Simulation summary

* alpha-BIBO: GGA-PBEsol mean high-frequency relative permittivity 3.496, directionally averaged long-wavelength refractive index 1.870; vs experiment: electronic permittivity 2.9 (monoclinic, single crystal, along b, 300 K, polarized IR reflectivity), refractive index 1.7854 (single crystal, middle principal value)
* Sr2In3GaO8 (R-3m, rhombohedral): r2SCAN+D3(BJ)-ATM mean high-frequency relative permittivity 3.816, directionally averaged long-wavelength refractive index 1.953
* ZrSnGeSiO8 (Pm, monoclinic): r²SCAN mean high-frequency relative permittivity 4.141, directionally averaged long-wavelength refractive index 2.035
* CsNa2TaSeS3 (Cm, monoclinic): GGA-PBEsol mean high-frequency relative permittivity 4.082, directionally averaged long-wavelength refractive index 2.021
* RbCdSbBr3Cl3 (P1, triclinic): GGA-PBEsol mean high-frequency relative permittivity 3.486, directionally averaged long-wavelength refractive index 1.867
* Mg4Zn2S4TeSe (Cm): GGA-PBEsol mean high-frequency relative permittivity 5.194, directionally averaged long-wavelength refractive index 2.279
* ScInN2 (P3m1, trigonal): N12 (remark: doubtful) mean high-frequency relative permittivity 7.143, directionally averaged long-wavelength refractive index 2.673
* Sr2Ag4Te3S (Amm2, orthorhombic): GGA-PBEsol (remark: doubtful: it relaxed to a cell whose proportions differ from the given one's by over 8%) mean high-frequency relative permittivity 11.30, directionally averaged long-wavelength refractive index 3.362